Calculated properties

With r2SCAN+D3(BJ), we obtain for Sb_S (site 2 of 4) in Hf3SnS4Se4 (No. 156) (substituted fraction x = 1/12) an energy of substitution of 3.56 eV.
With DFT (PBEsol), we obtain for P substituting for N in LaIrSiN (P4/nmm) (1 in 8) an energy of substitution of 1.23 eV.
Calculations on BaGaAlTe4 (No. 125) with hybrid DFT (HSE06) yield an enthalpy of formation of -1.01 eV atom⁻¹.
With MACE-MPA-0+D3(BJ) (machine-learned potential), we obtain for Mg2HgSe3 (No. 9) a GH of 15.11 GPa, an E_VRH of 41.05 GPa, a Γ-point frequency of the computational cell's topmost phonon branch of 283.3 cm-1, a Poisson's ratio (Voigt–Reuss–Hill average) of 0.359, a longitudinal sound speed in the polycrystalline material of 3.726 km/s and a speed of sound (shear waves, polycrystal) of 1.749 km/s.
Calculations on Na_Al in θ-Al2Cu (x_Na = 25%) with HSE12 yield a N(E) within ~0.4 eV of EF of 0.267 states/eV per atom.
With DFT (r2SCAN), we obtain for the Sr2OTe (110) surface (No. 63) (12.2-Å-thick slab) a surface formation energy of 0.69 J/m².
With WC, we obtain for Se_S (2-fold site) in NaH2S2O4 (No. 5) (substituted fraction x = 1/8) (remark: doubtful: it includes the strain energy of another functional's geometry) an energy of substitution of 0.38 eV.
With DFT (PBEsol), we obtain for the ordered Ta0.5Nb0.5W0.5Mo0.5 (110) surface (No. 216) (6.8-Å-thick slab) a surface formation energy of 3.08 J/m².
With GW (G₀W₀@r2SCAN), we obtain for Bi substituting for Se in MgCd2SSe2 (Cmc21) (1 in 12) (remark: doubtful) a calculated widest gap in the density of states around EF of 0.751 eV and a calculated highest occupied to lowest unoccupied eigenvalue gap of 0.751 eV.
Calculations on FeCo6Ga3 (No. 11) with SevenNet-l3i5 (machine-learned potential) yield an enthalpy of formation of -0.16 eV atom⁻¹.
With optB88-vdW, we obtain for ordered WS1.5Se0.5 (No. 8) a calculated energy band gap of 0.97 eV.
As measured, HfS2 (P-3m1) has a band gap of 2.0 eV (1T layered). With HISS, we obtain for 1T-HfS2 (No. 164) a calculated energy band gap of 2.25 eV.
Calculations on HfLi3AuHg (P3m1) with DFT (PBEsol) yield an enthalpy of formation of -0.28 eV atom⁻¹.
Calculations on neutral V_Ag in CaAg2Ge2 (No. 139) (relative to the pure elements, supercell of 25 atoms) with AM05 (remark: doubtful: it includes the strain energy of another functional's geometry) yield a formation enthalpy of 1.01 eV.
Calculations on the ordered PbSnS1.5Se0.5 (110) surface (No. 99) (5.9-Å-thick slab) with hybrid DFT (HSE06) yield a calculated lowest direct band-gap energy E_dir of 2.094 eV.
Calculations on In2Ga4PSb5 (P3m1) with hybrid DFT (HSE06) yield a calculated highest occupied to lowest unoccupied eigenvalue gap of 0.094 eV.